First-principles data

Rb4Cd3F10 (I4/mmm) by r2SCAN meta-GGA => hull distance 0.0 meV per atom, cohesion energy 3.62 eV atom⁻¹, crystallographic density Dx 4.70 g cm⁻³
La6SbTe5 (C2/m) by r2SCAN+rVV10 => orbital-resolved DOS at EF for La 5d (eV⁻¹ per La atom) 0.87, orbital-resolved DOS at EF for La 4f (eV⁻¹ per La atom) 0.20, orbital-resolved DOS at EF for Sb 5s (eV⁻¹ per Sb atom) 0.003, orbital-resolved DOS at EF for Sb 5p (eV⁻¹ per Sb atom) 0.093, orbital-resolved DOS at EF for Te 5s (eV⁻¹ per Te atom) 0.004, orbital-resolved DOS at EF for Te 5p (eV⁻¹ per Te atom) 0.067
U2Np3ScP6 (C2/m) by HSE06 hybrid DFT => calculated E_gap 0.00 eV
Ca2La3Pd2 (C2/m) by r2SCAN meta-GGA => Pd quadrupolar coupling magnitude 121 MHz, highest pure quadrupole resonance frequency of palladium 34.6 MHz
ScNiAuIn (F-43m) by r2SCAN meta-GGA => unscreened free-carrier plasma energy ħω_p 5.45 eV, energy of the lowest plasmon mode 12.68 eV, −Re(ε)/Im(ε) at a wavelength of 633 nm 0.43, solar absorptance of an opaque sample 39 %, luminous transmittance T_lum for a 10 nm thin film 39 %, average interband dielectric loss factor ε″ over the 800–2500 nm band 30
Co2NiSi (Fm-3m) by r2SCAN meta-GGA => calculated E_gap 0.00 eV
Ti2Mn (Cmcm) by r2SCAN meta-GGA => Vzz at the Mn nucleus 1.70 ×10²¹ V/m², ηQ(Mn) 0.35, Mn quadrupolar coupling magnitude 13.6 MHz, highest pure quadrupole resonance frequency of manganese 3.98 MHz
YNiGe3 (Cmmm) by r2SCAN meta-GGA => orbital-resolved DOS at EF for Y 4d (eV⁻¹ per Y atom) 0.42, orbital-resolved DOS at EF for Ni 3d (eV⁻¹ per Ni atom) 0.28, orbital-resolved DOS at EF for Ge 4s (eV⁻¹ per Ge atom) 0.022, orbital-resolved DOS at EF for Ge 4p (eV⁻¹ per Ge atom) 0.15
Ag(HF2)2 (Fddd) by r2SCAN+rVV10 => energy separation to the next valence band of the same spin 0.01 eV
K4Pa3UO12 (Im-3m) by r2SCAN meta-GGA => average atomic basin volume of potassium from Bader analysis 18.8 Å3, average atomic basin volume of protactinium from Bader analysis 15.6 Å3, average atomic basin volume of uranium from Bader analysis 15.4 Å3, average atomic basin volume of oxygen from Bader analysis 15.9 Å3
Ni2S (C2/c) by r2SCAN meta-GGA => orbital-resolved DOS at EF for Ni 3d (eV⁻¹ per Ni atom) 0.67, orbital-resolved DOS at EF for S 3p (eV⁻¹ per S atom) 0.36
GaAlO3 (R32) by r2SCAN meta-GGA => modulus of elasticity in shear 129 GPa, Young's modulus E 330 GPa, negative ratio of transverse to axial strain 0.28, crystallographic density Dx 5.30 g cm⁻³, bulk modulus of elasticity 246 GPa, A^U 0.23
WC-type molybdenum mononitride (P-6m2) by r2SCAN meta-GGA => σ_abs/V for a small spherical nanoparticle in water at λ = 400–700 nm 22 μm²/μm³, σ_abs/V for a small spherical nanoparticle in water at λ = 700–1350 nm 2.9 μm²/μm³
Li5Tl2 (R-3m) by r2SCAN meta-GGA => atomic volume 18.5 Å³/atom [experimental value: volume 18.71 Å³/atom (diffraction)]
K2CaGeCl6 (R3) by r2SCAN+rVV10 => formation energy from the elements -2.03 eV atom⁻¹
MnFe(PO4)2 (Pmn21) by HSE06 hybrid DFT => calculated E_gap 3.05 eV
Sc6Co5Al7 (P63/mcm) by r2SCAN meta-GGA => magnetisation μ0M 0.030 T, DOS spin polarization at EF -9 %
MgNiP (P4/nmm) by r2SCAN meta-GGA => σ_abs/V for a small spherical nanoparticle in water at λ = 400–700 nm 12 μm²/μm³, σ_abs/V for a small spherical nanoparticle in water at λ = 700–1350 nm 14 μm²/μm³
La3Ga4Ge2 (C2/m) by r2SCAN meta-GGA => formation energy from the elements -0.85 eV atom⁻¹
AuIn5Se8 (C2) by r2SCAN+rVV10 => me* (8° from [101]) 0.093 m_0, me* (8° from [10−1]) 0.11 m_0, electron effective mass along b 0.16 m_0
Tl2AuInBr6 (P1) by r2SCAN+rVV10 => ΔE(VB1–VB2) 0.38 eV
CaCu2F12 (P-4m2) by r2SCAN+rVV10 => average electron effective mass 0.96 m_0
Ce3Hf2ZrP6 (C2/m) by r2SCAN meta-GGA => free-carrier plasma frequency 3.49 eV, Fermi-surface rms average of vF 3.89 ×10⁵ m/s, ρλ 19.7 ×10⁻¹⁶ Ω m², minimum plasma energy ħω_p 2.99 eV, ħω_p (max) 3.77 eV, ρ × λ (best axis) 16.9 ×10⁻¹⁶ Ω m²
C4H4AgF4N2NbO (Cmce) by r2SCAN+rVV10 => hydrostatic pressure coefficient of the energy gap -118 meV/GPa, calculated hydrostatic deformation potential of the gap (dE_g/dlnV) 3.27 eV, calculated aV (lowest direct gap) 3.27 eV, bulk modulus of elasticity 27.7 GPa